Simulation summary

DFT-PBEsol predicts that PbCdTe2 (P-4m2) has a D_calc of 5.947 g/cc, a ⟨dNN⟩ of 2.903 Å, a lattice parameter a of 4.752 Å, a cell parameter along the c axis of 7.108 Å and an average Pb-site bond length (4 nearest neighbors) of 3.113 Å. DFT (LDA) predicts that tetragonal Bi2Pd (uniaxial strain ε = -2.4% along [110]) has a density of states within about 0.2 eV of the Fermi energy of 0.396 states/eV per atom, a mean magnitude of the group velocity on the Fermi surface of 9.160 10⁵ m/s, a strain energy Es of 2.799 meV per atom and an applied uniaxial stress (σ > 0 for tension) of -1.394 GPa. PBE+D4 gives ordered In0.5Al0.5As0.5Sb0.5 (Pmm2) (+1% biaxial strain parallel to (001)) a cell volume per atom of 28.8 Å³/atom. DFT-PBEsol predicts that MoNi2Al (Fm-3m) has a D_calc of 8.004 g/cc, a ⟨dNN⟩ of 2.530 Å, a lattice parameter a of 5.842 Å and an average Mo-site bond length (8 nearest neighbors) of 2.530 Å. As measured, HMnO2 (P21/c) at ambient pressure has a volume of 8.45 Å³/atom (diffraction). PBE+U gives manganite (HMnO2) (at 8 GPa) a cell volume per atom of 8.2 Å³/atom. DFT-PBE predicts that SmTe (Fm-3m) has a maximum spin magnetic moment on a single atom of 5.718 μ_B. Experiment gives unstrained Na3As (P63/mmc) a volume of 25.17 Å³/atom (diffraction). optB88-vdW predicts that Na3As (Fm-3m) (-0.5% uniaxial strain along [110]) has a cell volume per atom of 22.5 Å³/atom. DFT-r2SCAN gives Pb5Si3C2 (Cm) an average distance from the Pb site to the atoms in its nearest-neighbour shell of 3.120 Å. DFT-PBEsol predicts that Na2FI (R-3m) (remark: doubtful) has a lowest optical phonon frequency at Γ (imaginary shown as negative) of 16.27 1/cm. In experiments on Sr2NiTeO6 (C2/m), the volume is 12.33 Å³/atom (diffraction). DFT-PBEsol gives Sr2NiTeO6 (I4/m) (remark: not the ground state) a cell volume per atom of 12.3 Å³/atom. CHGNet 0.3.0 (machine-learned potential) gives ordered Hf0.5Ti1.5NbN3 (P3m1) (at 4 GPa) a cell volume per atom of 10.2 Å³/atom. DFT-PBEsol predicts that YNbO4 (P21/c) has a harmonic mean of the directional hole effective masses of 4.243 m0. rigid-ion Morse (force field) predicts that ordered Sn0.5Si0.5O2 (P21) (uniaxial strain ε = +2.4% along [100]) (remark: doubtful: it relaxed to a cell whose proportions differ from the given one's by over 8%) has a cell volume per atom of 14.9 Å³/atom. DFT-PBEsol predicts that Ruddlesden-Popper Sr2TiO4 (I4/mmm) (at 10 GPa) has a calculated lowest direct bandgap of 2.150 eV. rev-vdW-DF2+U gives Pr2CoTiO6 (Fm-3m) a calculated band gap of 0.00 eV. DFT (LDA) gives Ge3Si (P-6m2) (-2% uniaxial strain along [0001]) a cell volume per atom of 20.9 Å³/atom.